Simulation summary

With PBE, we obtain for a two-dimensional crystal of magnesium indium selenide a calculated band-gap energy of 0.83 eV. Calculations on TiAl2SrO6 [I-42m] with HSEsol yield a calculated band-gap energy of 2.85 eV. With WC, we obtain for MnBaSb2 [I4/mmm] a calculated band-gap energy of 0.00 eV. With PBEsol, we obtain for YSc2GaN4 [C2/m] a calculated band-gap energy of 0.47 eV. Calculations on wurtzite ZnTe [P63mc] with WC yield a calculated band-gap energy of 1.26 eV. In the lab, ZnTe (P63mc) shows a band gap of 2.3 eV (nanostructure, micro-photoluminescence of single nanowires at room temperature). Calculations on zinc blende copper(I) chloride [F-43m] with GW (G0W0@PBE) yield a calculated band-gap energy of 1.27 eV. Experiment gives it a band gap of 3.35 eV. With GW (G0W0@PBE), we obtain for ferroelectric sodium nitrite a calculated band-gap energy of 6.62 eV. In experiments on it, the optical gap is 3.22 eV (77 K, optical absorption onset). With PBE0, we obtain for copper(I) iodide [P4/nmm] (+2% uniaxial strain parallel to [110]) a calculated band-gap energy of 3.45 eV. As measured, unstrained CuI (γ, F-43m) has a band gap of 3.1 eV (direct).